1. Ca2SnGeSe4 (space group P2/m): B3LYP computed energy band gap 2.04 eV
2. τ-MnAl (space group P4/mmm), -0.8% biaxial strain in the (110) plane: PBEsol computed energy band gap 0.00 eV
3. SiSbTe₃ (space group P2₁/m, No. 11): HSE12+SOC computed energy band gap 0.00 eV [measured: SiSbTe3 (R-3): band gap = 0.6 eV (powder, optical absorption edge)]
4. Rh₃TiHf₂ (space group P4/mmm, No. 123): HSE06 computed energy band gap 0.00 eV